First-principles data

* SnPb (space group Fm-3m): PET-OMat-S (machine-learned potential) ΔE_f 0.14 eV atom⁻¹
* PbOSe (space group P213): SevenNet-l3i5 (machine-learned potential) volume 20.6 Å³/atom
* Pb2ZrSnO6 (space group P4/mmm): PW91 electron effective mass 0.29 m_0
* WSnSeTe3 (space group P3m1): PBE+D3(BJ) electronic DOS in a window of about ±0.2 eV centered on the Fermi energy 0.360 states/eV per atom
* tetragonal BaTiO3 (space group P4mm), +2.4% biaxial strain in the (110) plane: PET-OMAD-S (machine-learned potential) volume 13.2 Å³/atom [experiment: unstrained BaTiO3 (P4mm): volume = 12.86 Å³/atom (diffraction)]
* CoCu (space group P4/nmm): DFT-PBE (remark: without LO-TO splitting) highest-frequency Γ mode without LO–TO splitting 266 1/cm
* TaNbO5 (space group Pm), +2% equibiaxial strain in (010): CHGNet 0.3.0 (machine-learned potential) volume 14.7 Å³/atom
* Pb2ZrGeO6 (space group Amm2), ordered Amm2 structure with 50% unlike-atom pairs: vdW-DF-cx (remark: doubtful: it includes the strain energy of another functional's geometry) ΔE_f -2.08 eV atom⁻¹
* NiCu5 (space group C2/m), -1% equibiaxial strain in (001): DFT-r2SCAN first-shell Ni bond distance (max.) 2.526 angstrom, ε_zz (z normal to the (001) plane) 0.724 %
* Cu2AlGaO4 (space group P-3m1): DFT (LDA) wavenumber of the lowest-lying optical phonon at the Brillouin zone centre (negative if imaginary) 67.19 1/cm
* GeSnSe3Te (space group P3m1): PBE+D3(BJ) electronic DOS in a window of about ±0.2 eV centered on the Fermi energy 0.360 states/eV per atom
* β-tin(IV) nitride (space group P63/m): DFT-PBE (remark: doubtful: it includes the strain energy of another functional's geometry) ΔE_f 0.32 eV atom⁻¹